Simulation summary

SrSnN$_{2}$ in #122 / GGA-PBEsol (remark: doubtful) / total (electronic + ionic) dielectric constant: 15.9
ordered NaSn$_{0.5}$Ge$_{0.5}$Cl$_{3}$ in #146, under uniaxial strain of -1.5% in the [1$\bar{1}$00] direction, other dimensions fixed / r²SCAN / total (electronic + ionic) dielectric constant: 5.5
Mg$_{2}$ZnSn$_{3}$O$_{6}$ in #42 / r²SCAN / total (electronic + ionic) dielectric constant: 9.2
RhAl$_{3}$S$_{6}$ in #148, under uniaxial strain of +1.6% in the [0001] direction, other dimensions fixed / GGA-PBEsol (remark: doubtful) / total (electronic + ionic) dielectric constant: 17.2
ordered Rb$_{0.5}$K$_{0.5}$HI$_{2}$ in #23 / r²SCAN / total (electronic + ionic) dielectric constant: 9.5
ZrSiC2 in P63mc / GGA-PBEsol (remark: doubtful) / total (electronic + ionic) dielectric constant: 23.9
Ba4SSe3 in Cmmm, +1.2% biaxial strain in the (100) plane / r²SCAN / total (electronic + ionic) dielectric constant: 13.2
Li$_{2}$PdH$_{6}$ in #225 / DFT-LDA / total (electronic + ionic) dielectric constant: 10.9
Rb$_{2}$PbCd$_{2}$Se$_{4}$ in #12, +2% [010] uniaxial strain / GGA-PBEsol / total (electronic + ionic) dielectric constant: 22.1
Ga$_{2}$In$_{5}$P$_{7}$ in #44 / GGA-PBEsol (remark: doubtful) / total (electronic + ionic) dielectric constant: 14.0
Ca3PBr3 in Pm-3m, -1.5% uniaxial strain along [001], other dimensions held / GGA-PBEsol / total (electronic + ionic) dielectric constant: 11.3
NaYO2 in P63/mmc / DFT-LDA / total (electronic + ionic) dielectric constant: 13.7
AgAlS$_{2}$ in #33 / GGA-PBEsol / total (electronic + ionic) dielectric constant: 8.3
ZnTiN$_{2}$ in #122, sheared by +3.38% between the [001] and [100] axes / r²SCAN / total (electronic + ionic) dielectric constant: 14.5
NaGeO$_{6}$I in #149 / r²SCAN / total (electronic + ionic) dielectric constant: 7.4
KNa3O2 in P-4m2 / GGA-PBEsol / total (electronic + ionic) dielectric constant: 9.5
ordered Mg$_{0.25}$Cd$_{0.5}$Hg$_{0.25}$S in #121, biaxial ε$_{∥}$ = +0.5%, (001) plane / r²SCAN / total (electronic + ionic) dielectric constant: 10.3
Ba2SeH2 in P-3m1, at 8 GPa / GGA-PBEsol / total (electronic + ionic) dielectric constant: 9.5
ordered Mg$_{0.2}$Cd$_{0.4}$Zn$_{0.4}$Te in #119 / GGA-PBEsol (remark: doubtful) / total (electronic + ionic) dielectric constant: 10.9
scheelite-type SrMoO$_{4}$ in #88 / r²SCAN / total (electronic + ionic) dielectric constant: 9.2 [experiment: static permittivity 9.49 (ceramic, microwave frequency)]
ordered AgAlS$_{0.5}$Te$_{0.5}$Se in #5, biaxial ε$_{∥}$ = +0.5%, (001) plane / r²SCAN / total (electronic + ionic) dielectric constant: 8.8
rutile GeO$_{2}$, biaxial ε$_{∥}$ = -0.75%, (110) plane / r²SCAN / total (electronic + ionic) dielectric constant: 12.5 [experiment: unstrained GeO2 (P42/mnm): static permittivity 14.5 (single crystal, in the basal plane, infrared reflectance)]
InGa$_{6}$P$_{7}$ in #44 / GGA-PBEsol / total (electronic + ionic) dielectric constant: 13.0
ordered BeSe$_{0.75}$S$_{0.25}$ in #38 / GGA-PBEsol / total (electronic + ionic) dielectric constant: 7.5